Computed values

formula, space group, expt., functional, calculated band gap [eV]
K2ZnI4, "P21, monoclinic", -, HSE06, 4.31
KZnAs, "P-6m2, hexagonal", -, HSE06, 1.13
TaWSi4, "P4/mmm, tetragonal", -, r2SCANh, 0.00
SiP, R3m, SiP (Cmc21): band gap 1.71 eV, HSE06, 0.88